Simulation summary

alpha-zinc phosphide, single point on the r2SCAN geometry; r2SCAN with independent particles and HSE06's gap, where absorption reaches 1 per μm; theoretical optical band gap 2.08 eV; vs expt.: band gap = 1.5 eV (tetragonal, direct)
chalcopyrite zinc tin phosphide (I-42d), single point on the r2SCAN geometry; r2SCAN with independent particles and G0W0's gap, where absorption reaches 1 per μm; theoretical optical band gap 1.71 eV; vs expt.: band gap = 1.45 eV (298 K)
yttrium iron garnet (YIG), structure from r2SCAN with a Hubbard U correction; r2SCAN+U with independent particles and r2SCAN+U's gap, where absorption reaches 1 per μm (remark: by direct transitions alone, 0.65 eV above the indirect gap); theoretical optical band gap 2.89 eV; vs expt.: band gap = 2.8 eV
chalcopyrite copper indium telluride, geometry: r2SCAN-rVV10; r2SCAN+rVV10 with independent particles and r2SCAN+rVV10's gap, where absorption reaches 1 per μm; theoretical optical band gap 0.58 eV; vs expt.: band gap = 1.06 eV